Simulation summary

| Formula | Space group | System | Functional | Remark | Theoretical direct band gap [eV] | experiment |
|---|---|---|---|---|---|---|
| Zn2SSe | P63mc | +3% biaxial strain in the (0001) plane, other dimensions held | HSE06@PBE | - | 2.179 | - |
| post-perovskite magnesium metagermanate | - | - | PBE0@PBE | - | 5.245 | MgGeO3 (Pbca): optical gap 5.68 eV (polycrystal, 295 K, diffuse reflectance) |
| ScGe<sub>2</sub>SbTe<sub>5</sub> | P3m1, no. 156 | at 2 GPa | HSE06 hybrid DFT | doubtful: the step to a band edge, which was taken from another method's bands, may not hold here | 0.484 | - |
| ordered InP<sub>0.625</sub>As<sub>0.375</sub> | Pm, no. 6 | - | PBE+D3(BJ) | - | 0.250 | - |
| Hg2ZnTe3 | C2 | +1% uniaxial strain along [001], other dimensions held | PBE0@PBE | - | 1.749 | - |
| MgHg4S5 | I-4 | -1.5% uniaxial strain along [110] | r²SCAN+rVV10 | - | 0.489 | - |
| MgSn<sub>2</sub>ZnTe<sub>4</sub> | Pm, no. 6 | at 3 GPa | DFT (PBEsol) | - | 0.815 | - |
| AgBiNb4O12 | P-1 | - | DFT (PBE) | - | 2.355 | - |
| WMoS3Se | Cm | +1.5% biaxial strain in the (100) plane, other dimensions held | HSE06@PBE | - | 1.924 | - |
| ordered Cs<sub>0.75</sub>Rb<sub>1.25</sub>O | R3m, no. 160 | - | HSE06+D3(BJ) | - | 1.544 | - |
| orthorhombic magnesium metasilicate perovskite | - | - | HSE06@PBE | - | 8.288 | MgSiO3 (enstatite, Pbca): band gap 8.8 eV (300 K, normal-incidence specular reflectance) |
| 2H-tungsten(IV) telluride | - | - | HSE06 hybrid DFT | - | 1.504 | - |
| ordered In<sub>0.4</sub>Ga<sub>0.6</sub>N | R3m, no. 160 | - | DFT (PBE) | - | 0.218 | In0.4Ga0.6N (alloy, P63mc): band gap 2.05 eV (film, optical transmission) |
| Si<sub>2</sub>GeO<sub>6</sub> | C222, no. 21 | +1% biaxial strain in the (010) plane | HSE06@PBE | - | 6.662 | - |
| Ba2TiPbO6 | P4/mmm | - | HSEsol | - | 2.059 | - |
| Si6GeC5 | P31m | +2% biaxial strain in the (0001) plane | SCAN | - | 2.124 | - |
| BiTeI (bismuth tellurium iodide) | - | two-dimensional structure, +1.5% biaxial strain in its plane | HSE06@PBE | - | 2.295 | - |
| TiO2 | Fd-3m | -1.2% biaxial strain in the (001) plane | DFT (PBE) | - | 3.343 | unstrained TiO2 (anatase, I41/amd): smallest direct gap 3.5 eV |
| MgSnN<sub>2</sub> (magnesium tin nitride) | P3m1, no. 156 | on the lattice of MgGeN2 | DFT (PBE) | - | 0.204 | unstrained MgSnN2 (alloy, Fm-3m): band gap 2.3 eV |
| FeP<sub>2</sub> (iron diphosphide) | Pnnm, no. 58 | on the lattice of FeAs2 | DFT (PBE) | - | 0.493 | - |
| ordered Sc<sub>0.25</sub>Al<sub>0.75</sub>N | Pm-3m, no. 221 | +1% uniaxial strain along [110] | GW (G0W0@PBE) | - | 3.488 | - |
| WMoSe<sub>2</sub>Te<sub>2</sub> | P-6m2, no. 187 | +2.4% biaxial strain in the (0001) plane | HSE06@PBE | doubtful: the step to a band edge, which was taken from another method's bands, may not hold here | 0.787 | - |
| wurtzite AlAs | P63mc | -3.6% uniaxial strain along [11-20] | HSE06@PBE | - | 2.444 | unstrained AlAs (F-43m): smallest direct gap 3.13 eV |
| Li<sub>2</sub>SiO<sub>3</sub> (dilithium metasilicate) | Cmc2<sub>1</sub>, no. 36 | -2.4% biaxial strain in the (100) plane, other dimensions held | DFT (PBE) | - | 6.128 | - |
| ZrGe3Si2N8 | C2 | -1.5% biaxial strain in the (001) plane | DFT (PBEsol) | - | 1.714 | - |
| MgCdZnO3 | Imm2 | - | PBE0@PBE | - | 2.946 | - |
| CdZn<sub>5</sub>O<sub>6</sub> | Pmm2, no. 25 | +2.4% biaxial strain in the (001) plane | DFT (PBEsol) | - | 0.371 | - |
| Tl<sub>6</sub>SiGeF<sub>14</sub> | Cmmm, no. 65 | at 4.5 GPa | HSE06@PBE | - | 4.409 | - |
| CsRbPb<sub>2</sub>I<sub>6</sub> | P4/mmm, no. 123 | at 1.5 GPa | HSE06 hybrid DFT | - | 1.593 | - |
| CaCl<sub>2</sub> (calcium dichloride) | Fm-3m, no. 225 | - | PBE+D4 | - | 4.851 | CaCl2 (Pnnm): band gap 10.5 eV (single crystal, XPS and quantum yield) |
| Mo<sub>4</sub>S<sub>6</sub>SeTe | Pm, no. 6 | - | GW (G0W0@PBE) | - | 1.557 | - |
| MgPbSSe | P3m1, no. 156 | on the lattice of MgCdSSe | WC | - | 1.132 | - |